Within PBE0@PBE, Al8P7As (Pmm2) (+2% uniaxial strain along [010], other dimensions held) is found to have a calculated band gap of 2.83 eV.

Ag2InSbO5 (P4mm, tetragonal) was studied in DFT-PBE, where its volume equals 15.0 Å³ per atom.

Within PET-MAD-S 1.6+D3(BJ) (machine-learned potential), In3GaTe2S2 (P3m1, trigonal) ((0001) plane strained biaxially by +1.5%) is found to have an energy relative to the unstrained cell of 3.329 meV/atom and a mean in-plane stress, positive in tension of 1.183 GPa.

BiAsCr2O6 (R3) was studied in rVV10+U, where its calculated band gap equals 1.28 eV.

Mg2Zn2TeSe3 (Fmm2) (-1.5% biaxial strain in the (001) plane) was studied in PBE+D3(BJ), where its calculated band gap equals 1.70 eV.

Within GFN1-xTB (tight binding), In2Ga2AlN5 (Imm2) is found to have a volume of 14.4 Å³ per atom.

HfZrSi2O8 (Immm) was studied in PBEsol+U, where its electron effective mass equals 0.55 electron masses.

Within DFT-r2SCAN, Si7Ge3Sn4 (Imm2, orthorhombic) (uniaxial strain ε = +0.5% along [010]) is found to have a lattice constant a of 4.077 Å, a lattice constant b of 4.131 Å, a lattice constant c of 40.81 Å, a density of 4.297 g/cm³, a mean distance to the nearest neighbour of 2.476 Å and a shortest distance from Ge to its first shell of neighbours of 2.440 Å.

Within DFT-PBE, VTa5C6 (P-3m1) (on the lattice of ZrTa5C6) is found to have a density of states within about 0.4 eV of the Fermi level of 0.386 states/eV per atom.

PbSnO3 (lead metastannate) (P4mm, tetragonal) (same cell size and shape as PbTiO3) was studied in rVV10 (remark: doubtful), where its calculated smallest direct gap equals 2.565 eV. In the lab, unstrained PbSnO3 (Fd-3m) shows a band gap of 2.8 eV (powder, UV-vis diffuse reflectance).

LaSi2 (lanthanum disilicide) (I4/mmm, tetragonal) was studied in DFT-PBEsol, where its density of states within about 0.2 eV of the Fermi level equals 0.490 states/eV per atom and its mean Fermi velocity equals 6.375 10⁵ m/s.

VSnO4 (Cmmm, orthorhombic) was studied in LAK, where its largest spin moment on one atom equals 1.026 μB.

Within DFT-PBEsol, MgY2GeO6 (P4/mmm, tetragonal) is found to have an electron effective mass of 0.54 electron masses.

PdAl2 (Fm-3m) was studied in DFT-PBE, where its bulk modulus equals 110 GPa.

Zr4RuPt3Si4 (Pm, monoclinic) (uniaxial strain ε = +3% along [010]) was studied in DFT-PBE (remark: doubtful), where its longest distance from Ru to its first shell of neighbours equals 2.483 Å.

Ba2TiSnSe6 (P4/mmm) was studied in RPBE (remark: doubtful), where its density of states within about 0.2 eV of the Fermi level equals 0.406 states/eV per atom.

Within DFT-PBE, Cd5HgS2Se4 (P3m1) (remark: doubtful: the gap is so narrow that the bands may be inverted) is found to have an electron effective mass of 0.04 electron masses.

Within DFT-PBE, SrAgAs (P6_3/mmc, hexagonal) (uniaxial strain ε = +2.4% along [1-100]) is found to have an energy relative to the unstrained cell of 3.984 meV/atom and a uniaxial stress, positive in tension of 2.088 GPa.

A nanosheet of ZrS2 (zirconium disulfide) (-1.5% uniaxial strain along the shortest lattice vector) was studied in DFT-r2SCAN, where its ionization energy equals 6.71 eV.

AlN (aluminum nitride) ((0001) plane strained biaxially by -1.5%) was studied in MACE-MPA-0 (machine-learned potential), where its energy relative to the unstrained cell equals 6.749 meV/atom and its mean in-plane stress, positive in tension equals -6.980 GPa.

Within MACE-MPA-0 (machine-learned potential), BaSbPO2 (P4/mmm, tetragonal) is found to have a lowest optical phonon at the zone centre (negative if imaginary) of -76.01 cm⁻¹.

Within DFT-PBEsol, Sr2ZrRuO6 (Amm2) (at 2 GPa) is found to have a lattice constant a of 8.026 Å, a lattice constant b of 5.677 Å, a lattice constant c of 5.676 Å, a density of 5.952 g/cm³, a mean distance to the nearest neighbour of 2.144 Å and a mean distance from the Ru site to its 4 nearest neighbours of 1.979 Å.

Ba2FeNbO6 (Amm2) was studied in SevenNet-0 (machine-learned potential), where its shear modulus (Hill average) equals 63.25 GPa, its Young's modulus (Hill average) equals 161.4 GPa, its Poisson's ratio (Hill average) equals 0.276, its longitudinal speed of sound in a polycrystal equals 5.774 km/s, its transverse speed of sound in a polycrystal equals 3.210 km/s and its elastic Debye temperature equals 441.1 K.

Li2VNbO6 (P4/m) was studied in SevenNet-l3i5 (machine-learned potential), where its bulk modulus equals 142 GPa.